PBE run on rhombohedral FePd (R-3m), (11-20) surface, d_slab = 5.4 Å finished: work function = 4.42 eV
rSCAN run on rock-salt InN (Fm-3m) finished: calculated smallest direct gap = 0.941 eV; vs experiment: InN (P63mc): band gap = 0.72 eV
r2SCAN run on monoclinic ordered BiSbS₁.₅TeSe₀.₅ (Cm) finished: calculated band gap = 0.50 eV
PBE run on Ag2Se (P212121), (001) surface, 3.8 Å film finished: surface energy = 0.23 J/m²
PBE run on rhombohedral ordered Hf₀.₅Zr₀.₅C (R-3m), yttrium substituting for zirconium, biaxially strained by +1% in the (0001) plane ({111} in cubic notation), substituted fraction 1/8 finished: density of states within about 0.4 eV of the Fermi level = 0.172 states/eV per atom
r2SCAN run on triclinic PdPtGe (P1), silicon substituting for germanium (site 1 of 3), 1 of 9 replaced finished: lattice constant a = 3.635 Å, lattice constant b = 6.541 Å, lattice constant c = 6.599 Å, mean distance from the doped site to its 9 nearest neighbours = 2.571 Å, change in volume per atom = -0.501 %
PBE run on alpha-Al finished: volume = 16.5 Å³ per atom; vs experiment: volume = 16.60 Å³/atom (diffraction)
HSE03 run on tetragonal ordered Sc₀.₇₅In₀.₂₅N (I4/mmm) finished: calculated smallest direct gap = 1.587 eV
revPBE run on monoclinic GeSiN₂O (P2₁), (001) surface, d_slab = 9.6 Å finished: ionization energy = 6.16 eV
PBE run on tetragonal PdPb₂ (I4/mcm), (101) surface, d_slab = 9.1 Å finished: surface energy = 0.49 J/m²
HSE06@PBE run on hexagonal InS (P6₃/mmc), two-dimensional crystal, number of layers: 2 finished: calculated smallest direct gap = 2.159 eV; vs experiment: bulk InS (Pnnm): smallest direct gap = 2.44 eV (single crystal, 300 K, optical measurements)
PBEsol run on hexagonal ordered Ta₀.₂₅Nb₀.₇₅N (P-6m2), boron substituting for nitrogen (next to 6 Nb), 1 of 16 replaced finished: substitution energy = 3.12 eV
LDA run on trigonal ordered Cd₀.₅Zn₀.₅S (P3m1), neutral vacancy on the cadmium sublattice (site 3 of 4), relative to the pure elements, supercell of 48 atoms (remark: doubtful: it includes the strain energy of another functional's geometry) finished: formation energy = 4.19 eV
r2SCAN run on cubic Laves phase MgZn₂, hafnium substituting for magnesium, 1 of 8 replaced finished: density of states within about 0.4 eV of the Fermi level = 0.288 states/eV per atom
PBE+D3(BJ) run on monoclinic SnSSe (C2/m), two-dimensional crystal, number of layers: 3 finished: electron affinity = 5.25 eV
RPBE run on dhcp Au, (0001) surface, d_slab = 16.8 Å finished: density of states within about 0.2 eV of the Fermi level = 0.306 states/eV per atom
WC run on monoclinic SiGe₂N₄ (P2₁/m), (010) surface, d_slab = 6.0 Å finished: calculated smallest direct gap = 1.424 eV
PBE+D3 run on rhombohedral ordered InSe₀.₅S₀.₅ (R3m) finished: calculated widest gap near the Fermi level = 0.463 eV, calculated gap between filled and empty levels = 0.463 eV
PBEsol run on In3GaN3As (P3m1), (11-20) surface, 3.6 Å film finished: mean distance to the nearest neighbour = 2.044 Å, distance between the film's outermost nuclei = 3.261 Å, shortest distance between two atoms = 1.839 Å
PBE run on trigonal MgZn₅O₆ (P3m1), nitrogen substituting for oxygen (site 1 of 6), 1 of 24 replaced finished: substitution energy = 5.64 eV
PBE run on tetragonal MgY₂Ge₂ (P4/mbm) finished: density of states within about 0.4 eV of the Fermi level = 0.315 states/eV per atom
PBEsol run on hexagonal TaNb₂N₃ (P-62m), neutral vacancy on the nitrogen sublattice, periodic cell with 36 atoms finished: mean outward shift of the defect site's first shell of neighbours = 0.010 Å, largest shift of a host atom = 0.016 Å
HSE06@PBE run on Al4As3F3 (Cm), (010) surface, 5.9 Å film finished: ionization energy = 6.03 eV
r2SCAN run on greenockite (CdS), (10-10) surface, d_slab = 10.7 Å finished: surface energy = 0.42 J/m²
PBE run on fcc Ir (Fm-3m), (110) surface, 4.1 Å film finished: mean distance to the nearest neighbour = 2.569 Å, distance between the film's outermost nuclei = 2.513 Å, shortest distance between two atoms = 2.513 Å
r2SCAN run on cubic ordered Cd₀.₅Zn₀.₅In₂O₄ (F-43m) finished: lattice constant a = 9.091 Å
PBE run on monoclinic ordered PdGe₀.₅Si₀.₅ (P2₁), (001) surface, d_slab = 5.4 Å (remark: doubtful) finished: density of states within about 0.2 eV of the Fermi level = 0.265 states/eV per atom
PBE0@PBE run on tetragonal K₂PtH₄ (I4/mmm) finished: calculated smallest direct gap = 4.676 eV
PBE run on tetragonal CuAlGe₂P₄ (I-4), neutral phosphorus antisite on the aluminum site, relative to the pure elements, supercell of 32 atoms finished: formation energy = 2.56 eV
rSCAN run on tetragonal ordered LiZn₀.₅Cd₀.₅As (P-4m2) finished: calculated band gap = 0.57 eV
PBE run on Pb3GeSi3C5 (P3m1), Sb substituting for Pb (site 1 of 3), 1 in 9 finished: substitution energy = -0.39 eV
LDA run on orthorhombic AlSb (Cmcm), neutral vacancy on the aluminum sublattice, periodic cell with 32 atoms finished: density of states within about 0.4 eV of the Fermi level = 0.356 states/eV per atom